Computed values

| crystal | symmetry | system | functional | remark | calculated Eg [eV] | measured |
|---|---|---|---|---|---|---|
| In8GeSiO16 | P-1, no. 2 | at 2 GPa | HSE06@PBE | - | 2.74 | - |
| MgCuP | Pnma, no. 62 | +1.5% shear strain between [100] and [001] | WC | - | 0.00 | - |
| Al2NBr | P-6m2, no. 187 | on the lattice of Ga2NBr | LDA | - | 0.00 | - |
| cubic LaAlO3 | - | +3% uniaxial strain along [111] | r²SCAN | - | 3.93 | unstrained LaAlO3 (perovskite): band gap 5.6 eV (d-state bandgap) |
| Cs3Bi | Fm-3m | - | GW (G0W0@PBE) | - | 1.05 | band gap 0.55 eV (β) |
| AuInO2 | R-3m | -3% uniaxial strain along [11-20] | WC | - | 0.00 | - |
| Nb2AlC MAX phase | - | - | r²SCAN | - | 0.00 | band gap 0 eV (a metal, no gap) |
| 2H-SiGe | - | - | HSE06 | - | 1.04 | Si0.5Ge0.5 (alloy, amorphous): optical gap 1.43 eV (film, hydrogenated a-Si,Ge:H, about 50 at.% Ge, magnetron sputtered, Tauc plot) |
| Mg2SiO4 | Fd-3m | -1.6% uniaxial strain along [110] | HSE06@PBE | - | 6.94 | unstrained Mg2SiO4 (forsterite, Pnma): optical gap 7.5 eV (single crystal, onset of absorption, possibly excitonic, band gap may be higher, optical transmission) |
| Sn5SiGe6 | P31m | - | PBE | - | 0.00 | - |
| ZrSiO4 | Cmmm, no. 65 | - | HSE06 | - | 3.09 | ZrSiO4 (body-centred tetragonal, I41/amd): band gap 6.5 eV (approximate) |
| Bi3SbSe6 | - | two-dimensional crystal, +2% uniaxial strain in its plane, at right angles to a shortest lattice vector | PBE0@PBE | - | 1.68 | - |
| anti-K2NiF4-type Ca4Bi2O | - | -1.5% uniaxial strain along [001] | PBE0@PBE | - | 2.14 | - |
| hexagonal GeO2 | - | - | PBE0@PBE | - | 6.07 | band gap 6.6 eV (hexagonal, quartz type) |
| Pb2HfNbO6 | P4/mmm | - | LDA | - | 0.00 | - |
| zinc-blende BeO | - | - | GW (G0W0@PBE) | - | 9.40 | BeO (P63mc): band gap 10.59 eV (ground-state structure, not zinc-blende; at Γ) |
| cubic BaTiO3 | - | - | r²SCAN | - | 2.22 | band gap 3.41 eV (thermal gap from high-temperature equilibrium conductivity (above 600 C), conductivity minimum vs PO2) |
| SnGe3O8 | Cmmm, no. 65 | +1.2% uniaxial strain along [010] | HSE06@PBE | - | 2.92 | - |
| Ge2WCrTe6 | - | two-dimensional crystal, +2.4% biaxial strain in its plane | PBEsol | - | 0.00 | - |
| Cs3Rb2Cl5 | P4/mmm, no. 123 | - | r2SCAN+D4 | - | 5.67 | - |
| WMoTe4 | P-6m2, no. 187 | -0.5% biaxial strain in the (0001) plane | GLLB-SC | - | 1.06 | - |
| CdCl2 | - | two-dimensional crystal | HSE06 | - | 5.33 | - |
| Mn3C | Cmcm, no. 63 | at 6 GPa | PBE | doubtful | 0.00 | - |
| Cs2SnI6 double perovskite | - | -1% uniaxial strain along [001] | HSE06 | - | 0.96 | - |